Calculated properties

Formula  Symmetry  Case  Theory  Remark  Result  expt.
In<sub>3</sub>P<sub>2</sub>Sb(11-20) surface  P3m1  4.4 Å thick  HSE  -  theoretical energy gap 2.20 eV  -
CoPt<sub>2</sub>NiSi<sub>2</sub>(11-20) surface  R3m  7.7 Å thick  LDA  -  density of electronic states g(E) within roughly 0.2 eV on either side of the Fermi level 0.696 states/eV per atom  -
alpha-GeSe  Pnma  sheet, thickness 1 layer  optB88-vdW  -  ionization potential (IP) 5.06 eV  GeSe (orthorhombic layered, Pnma): ionisation energy 5.48 eV (XPS)
NbSiC2  P63mc  Ga substituting for Si, 1 in 8  GGA-PBEsol  -  density of electronic states g(E) within roughly 0.4 eV on either side of the Fermi level 0.373 states/eV per atom  -
NiSi<sub>2</sub>  I4/mcm  neutral nickel antisite on the silicon site, in-plane strain: +0.8% biaxial, plane: (001), cell size: 24 atoms, μ_Si at the Si-rich limit  PET-OMat-S (machine-learned potential)  -  E<sub>form</sub> 0.23 eV  -
TiO2(B)  C2/m  (100) surface, 11.8 Å film  SevenNet-l3i5 (machine-learned potential)  -  surface formation energy 0.69 J/m2  TiO2 (rutile, P42/mnm): mean surface energy 2.2 J/m² (calorimetry)
beta-InSe  -  sheet, thickness of 2 layers  PBE+D3(BJ)  -  ⟨d<sub>NN</sub>⟩ 2.659 Å; z<sub>max</sub> − z<sub>min</sub> of the atomic positions 13.78 Å; average interlayer distance d 8.395 Å  -
Ta<sub>3</sub>SnS<sub>6</sub>  P6<sub>3</sub>/mcm  neutral tin antisite on the sulfur site, periodic cell with 40 atoms  GGA-PBEsol  -  mean outward NN displacement Δr around the defect 0.074 Å; maximum atomic displacement in the host lattice 0.303 Å  -
CoNiSi4  R-3m  neutral H interstitial, 24-atom cell, from the pure elements  GGA-PBEsol  -  E<sub>form</sub> 1.02 eV  -
Ge2Sb4Se3Te5  -  neutral Sb vacancy (site 2 of 4) in a sheet, 28-atom cell, from the pure elements  GGA-PBEsol  -  E<sub>form</sub> 0.97 eV  -
HfZr2TiSO7  C2  -  WC  -  formation energy -3.09 eV per atom  -
delta-WN(11-20) surface  -  8.6 Å thick  GGA-PBE  -  Fermi-level density of states 0.488 states/eV per atom  -
antiperovskite Na<sub>3</sub>OCl  -  neutral sodium-site vacancy, periodic cell with 35 atoms  r²SCAN  -  mean outward NN displacement Δr around the defect 0.045 Å; maximum atomic displacement in the host lattice 0.456 Å  -
ordered Ta<sub>0.5</sub>Nb<sub>0.5</sub>P(0 1 0) surface  Pc  14.1 Å thick  GGA-PBEsol  -  surface formation energy 2.62 J/m2  -
WMo3N4  P-6m2  -  GGA-PBE  -  density of electronic states g(E) within roughly 0.4 eV on either side of the Fermi level 0.427 states/eV per atom  -
Zr<sub>3</sub>S<sub>2</sub>Se<sub>4</sub>  P-3m1  neutral selenium antisite on the zirconium site (next to 6 Se), periodic cell with 36 atoms  r2SCAN+D3(BJ)  -  mean outward NN displacement Δr around the defect -0.044 Å; maximum atomic displacement in the host lattice 0.044 Å  -
AlB2-type MgB2  P6/mmm  -  SevenNet-0 (machine-learned potential)  -  volume per atom 9.6 Å³/atom  volume 9.68 Å³/atom (diffraction)
hcp Cu(0001) surface  -  4.1 Å thick  GGA-PBEsol  doubtful  work function φ 4.94 eV  Cu (Fm-3m): work function 4.7 eV (photoelectric)
Li3PSeS3  Cm  -  GGA-PBE  doubtful  electron effective mass 1.18 mₑ  -
BiNbO4  Pmn21  -  TPSS  -  hole conductivity effective mass (directional harmonic mean) 1.423 mₑ  -
Hf<sub>2</sub>Zr<sub>2</sub>C<sub>3</sub>N  R-3m  substitutional bismuth impurity at the hafnium site, on 1 of 8 sublattice sites  SevenNet-0 (machine-learned potential)  -  energy of substitution 6.01 eV  -
CoWP(0 0 1) surface  Pnma  13.4 Å thick  revPBE  -  density of electronic states g(E) within roughly 0.2 eV on either side of the Fermi level 0.670 states/eV per atom  -
MgCdZn<sub>2</sub>Si<sub>2</sub>O<sub>8</sub>  C2/m  -  PBE+D3  -  hole conductivity effective mass (directional harmonic mean) 1.127 mₑ; energy relative to the composition-weighted average of MgZnSiO<sub>4</sub> and CdZnSiO<sub>4</sub> in their Imma forms 15.65 meV per atom  -
SnSi<sub>2</sub>CGe<sub>2</sub>  Cm  -  PET-MAD-S 1.6 (machine-learned potential)  -  formation energy 0.29 eV per atom  -